First-principles data

At the GGA-PBEsol level, tetragonal Ag₂BiGaS₄ (silver bismuth gallium sulfide) in I4̄, No. 82 shows a hole mass (harmonic mean over directions) of 0.706 m_e. In the lab, Ag (P63/mmc) shows a = 2.886, c = 10 Å (diffraction). In the lab, Ag (Fm-3m) shows a density of 10.4 g/cm³ (298 K). At the r²SCAN level, 4H-Ag in P6₃/mmc, No. 194 shows a lattice constant a of 2.910 Å, a lattice constant c of 9.445 Å, a density of 10.35 g/cm³, a mean distance to the nearest neighbour of 2.898 Å, a shortest distance from Ag to its first shell of neighbours of 2.898 Å and a longest distance from Ag to its first shell of neighbours of 2.910 Å. At the HSE level, Ba2GeO4 in I4/mmm (-1% uniaxial strain along [001]) shows a volume of 14.7 Å³/atom. At the HSE level, cubic ScTiMn₄ intermetallic in F4̄3m, No. 216 (remark: doubtful) shows a net moment of 0.61 μB/atom. At the r²SCAN level, elpasolite Cs₂NaScBr₆ shows a lowest optical phonon at the zone centre (negative if imaginary) of 18.68 cm⁻¹, a mean electronic relative permittivity of 3.103, a long-wavelength refractive index (mean over directions) of 1.762 and a birefringence (extraordinary less ordinary index) of 0.000. According to r²SCAN, monoclinic Pt₆CdAg₃ intermetallic in Pm, No. 6 ((010)-plane biaxial strain: +1.5%) has a density of states within about 0.2 eV of the Fermi level of 0.560 states/eV per atom and a mean in-plane stress, positive in tension of 4.579 GPa. At the HSE level, orthorhombic ordered LaIn₀.₅Ga₁.₅Al₂ in Amm2, No. 38 shows an energy of formation of -0.49 eV/atom. According to LDA, cubic Ba₄As (barium arsenide) in Pm3̄m, No. 221 has an energy of formation of -0.43 eV/atom. When CuGaSeTe (I-42d) is measured, the band gap is 1.5 eV (film, optical transmittance and reflectance). According to HSEsol+SOC, orthorhombic CuGaSeTe in I2₁2₁2₁, No. 24 has a calculated band gap of 1.05 eV. At the DD-r²SCANH level, tetragonal ordered SrS₀.₂Se₀.₈ in I4/mmm, No. 139 (at a pressure of 2 GPa) shows a calculated smallest direct gap of 3.830 eV. According to PET-OMat-S (machine-learned potential), CaLaAg2As2 in P-3m1 has a shear modulus (Hill average) of 28.94 GPa, a Young's modulus (Hill average) of 74.52 GPa, an elastic constant C11 of 119.9 GPa, an elastic constant C12 of 55.54 GPa, an elastic constant C13 of 38.03 GPa and an elastic constant C33 of 61.54 GPa. According to GW (G0W0 from HSE06), Zn3InAlS6 in R3m has a calculated smallest direct gap of 0.999 eV. Experiment gives unstrained MgO (rock-salt, Fm-3m) a band gap of 7.8 eV (approximate). At the QSGW level, MgO in Fm-3m (+1.6% uniaxial strain along [110], other dimensions held) shows a calculated band gap of 8.74 eV. According to GGA-PBEsol, trigonal Fe₃Co₄Ge₂ (iron cobalt germanide) in P3̄m1, No. 164 has a net moment of 1.39 μB/atom. According to r²SCAN, monoclinic NaHS in P2₁/m, No. 11 has a lowest optical phonon at the zone centre (negative if imaginary) of 83.27 cm⁻¹, a mean electronic relative permittivity of 3.115 and a long-wavelength refractive index (mean over directions) of 1.765. In experiments on unstrained GeO2 (C4 (rutile) type, P42/mnm), a = 4.4, c = 2.87 Å. In experiments on unstrained GeO2 (α, tetragonal, P42/mnm), the density is 6.239 g/cm³ (293 K). At the r²SCAN level, rutile GeO₂ in P4₂/mnm, No. 136 (under uniaxial strain of +2% in the [001] direction) shows a lattice constant a of 4.385 Å, a lattice constant c of 2.936 Å, a density of 6.155 g/cm³, a mean distance to the nearest neighbour of 1.895 Å, a shortest distance from O to its first shell of neighbours of 1.895 Å and a longest distance from O to its first shell of neighbours of 1.899 Å.